Simulation summary

Ca₂CdI₆ in No. 162, neutral calcium self-interstitial, 27-atom cell | MGGAC (remark: doubtful: the moment doesn't fit the electron count, so bands are partly filled on this k-mesh) | net spin moment of the cell: 1.456 μB | largest spin moment on one atom: 0.174 μB
Ti₂Co₃Ni₄Al₅ in No. 99 | vdW-DF (remark: doubtful: it includes the strain energy of another functional's geometry) | formation energy: -0.51 eV per atom
Pd₃AuSn in No. 15, (001) facet, 4.6 Å film | HSE06 | density of states within about 0.2 eV of the Fermi level: 0.251 states/eV per atom
β′-MoO3 in P21/c, In substituting for Mo (site 1 of 2), 1 in 8 | AM05 (remark: doubtful) | net spin moment of the cell: 2.995 μB
BaCaAg₂Zn₂ in No. 164, (112̄0) facet, 9.3 Å film | HSE06 | work function: 2.95 eV
Ca₃Cu₄ in No. 148, substitutional iron on the copper site (site 1 of 3), 1 in 16 | r²SCAN (remark: doubtful) | substitution energy: 1.31 eV
Cs₂NiPo₂ in No. 71 | r2SCAN+rVV10 | mean electron effective mass: 0.65 electron masses
BaCo₂N₂, (101) thin film, about 8 Å thick (on the ordered crystal's own axes), with Fe for the outermost Co | PBEsol | mean distance to the nearest neighbour: 1.968 Å | height between the outermost atoms: 6.042 Å | distance from a replaced site to the nearest atom of the rest of the film: 1.665 Å
Ag₂Cr₂TiSe₆ in No. 162, (101̄1) facet, 8.3 Å film | HSE06 | electron affinity: 4.98 eV
LaAg₃Zn₂ in No. 194, (101̄0) facet, 3.9 Å film | PBEsol | density of states within about 0.2 eV of the Fermi level: 0.619 states/eV per atom
Ca₃Al₄Sn₂ in No. 157, substitutional magnesium on the tin site, 1 in 6 | LDA | density of states within about 0.4 eV of the Fermi level: 0.390 states/eV per atom
NbNi in No. 123, (110) facet, 9.6 Å film | v2-sregTM | work function: 4.14 eV
Pd5AuInBi in Immm | PBEsol | volume: 16.6 Å³ per atom
SrCuInSe₃ in No. 11, (010) facet, 4.0 Å film | HSE06 | mean distance to the nearest neighbour: 2.591 Å | distance between the film's outermost nuclei: 3.248 Å | shortest distance between two atoms: 2.426 Å
SbTeCl in No. 156, nanosheet, 1 layer | PBEsol+D3(BJ) | mean electron effective mass: 0.14 electron masses
Ba₂LaTaO₆ in No. 148 | r2SCAN0 | calculated widest gap near the Fermi level: 6.255 eV | calculated gap between filled and empty levels: 6.255 eV
Cs2GeF2BrCl3 in Fmm2 | PBEsol (remark: doubtful: the cell and its end members may not have kept one structure) | energy of mixing from Cs2GeF2Cl4 and Cs2GeF2Br4 in the I4/mmm structure: 2.092 meV/atom
Sc₄SbTe₃ in No. 139 | PBEsol | formation energy: -1.14 eV per atom
TaCo₂Al₅ in No. 139, neutral tantalum vacancy, 40-atom cell, from the pure elements | SevenNet-0 (machine-learned potential) | formation energy: 1.45 eV
2H-NbS2 in P63/mmc | r2SCAN+D3(BJ) | lattice constant a: 3.330 Å | lattice constant c: 11.93 Å [experiment: a = 3.31, c = 11.89 Å (2H, diffraction)]
Pd₄AuSnAs₂ in No. 71 | PET-MAD-S 1.6 (machine-learned potential) | shear modulus (Hill average): 25.14 GPa | Young's modulus (Hill average): 70.51 GPa | highest zone-centre vibration of the computed cell: 202.1 cm⁻¹ | Poisson's ratio (Hill average): 0.403 | longitudinal speed of sound in a polycrystal: 3.792 km/s | transverse speed of sound in a polycrystal: 1.532 km/s
Ta₂W₃TiC₆ in No. 99, substitutional germanium on the carbon site (next to 4 Ta and 2 W), 1 in 24 | PBEsol | substitution energy: 4.33 eV
Hf4TiC5 in I4/m, Sc substituting for Ti, 1 in 4 | r2SCAN+SOC (remark: doubtful: it includes the strain energy of another functional's geometry) | substitution energy: 0.52 eV
La2InGaO6 in C2/m | PBEsol (remark: doubtful) | hole mass (harmonic mean over directions): 1.655 m_e